{"compound": "Cu4NH", "space_group": "P-42m", "system": "neutral Li interstitial, under +1.2% of biaxial strain in the (001) plane, 24-atom cell, from the pure elements", "method": "DFT-PBEsol", "formation energy [eV]": -0.6}
{"compound": "SnSSe", "space_group": "P6_3mc, no. 186", "system": "2D form, 2 layers", "method": "PBE+D3(BJ)", "cleavage energy [J/m²]": 0.4}
{"compound": "TaNbO5 (010)", "space_group": "P2_1/m, no. 11", "system": "7.7 Å film", "method": "DFT-PBE", "surface energy [J/m²]": 0.6}
{"compound": "Hf3MoC4", "space_group": "R-3m, no. 166", "system": "neutral Mo-on-Hf antisite defect (site 1 of 2), 32-atom cell", "method": "DFT-PBEsol", "density of states within about 0.4 eV of the Fermi level [states/eV per atom]": 0.273}
{"compound": "alpha-silicon nitride", "space_group": "P31c, no. 159", "method": "r2SCAN+D3(BJ)", "remark": "doubtful: it includes the strain energy of another functional's geometry", "formation energy [eV per atom]": -1.4, "lab value": "formation enthalpy -828.7 kJ/mol (powder, 298.15 K, fluorine combustion calorimetry)"}
{"compound": "Y2Sc2InN5", "space_group": "C2/m, no. 12", "system": "neutral Sc-on-Y antisite defect, 30-atom cell, from the pure elements", "method": "PET-OMat-S (machine-learned potential)", "formation energy [eV]": -0.3}
{"compound": "WTaTe4", "space_group": "P-6m2", "system": "Sc substituting for W, 25% Sc", "method": "rev-vdW-DF2", "lattice constant a [Å]": 3.642, "lattice constant c [Å]": 13.91, "mean distance from the doped site to its 6 nearest neighbours [Å]": 2.864, "change in volume per atom [%]": 1.740}
{"compound": "PtPdSe2S2", "space_group": "P-1, no. 2", "method": "rev-vdW-DF2", "lattice constant a [Å]": 5.600, "lattice constant b [Å]": 5.706, "lattice constant c [Å]": 7.944}